Computed values

| crystal | symmetry | functional | cell volume per atom [Å^3/atom] | lab value |
|---|---|---|---|---|
| Na3Cu2SbO6 | C2/m, No. 12 | r²SCAN+U | 11.2 | - |
| CsYGe2Cl8 | P-1, No. 2 | r²SCAN+rVV10 | 30.7 | - |
| CeNi9Ge4 | I4/mcm, No. 140 | DFT (r2SCAN) | 13.0 | - |
| YbCo5P3 | Pnma | DFT (r2SCAN) | 11.9 | - |
| Yb(BH4)2 | Fddd | DFT (r2SCAN) | 9.1 | - |
| AgAu2Zn6 | C2/m, No. 12 | DFT (r2SCAN) | 16.5 | - |
| kyawthuite (BiSbO4) | - | DFT (r2SCAN) | 13.5 | volume 12.86 Å³/atom (293 K, diffraction) |
| La2FeCoSi2 | P-4m2 | DFT (r2SCAN) | 20.2 | - |
| Hf6AlBi2 | P-62m, No. 189 | DFT (r2SCAN) | 22.2 | - |
| Ag3RuF6 | P21/c | DFT (r2SCAN) | 14.1 | - |
| Na2RuO3 | C2/c, No. 15 | DFT (r2SCAN) | 11.1 | volume 11.30 Å³/atom (diffraction) |
| C8H10CdCl2N4 | Pc, No. 7 | r²SCAN+rVV10 | 11.2 | - |
| Mg2PtAg | Fm-3m, No. 225 | DFT (r2SCAN) | 16.6 | - |
| Ni2PtAu | Pmmm | DFT (r2SCAN) | 13.7 | - |
| ScCoCu | Imma, No. 74 | DFT (r2SCAN) | 14.2 | - |
| CaCo2Si | R-3m, No. 166 | DFT (r2SCAN) | 17.9 | - |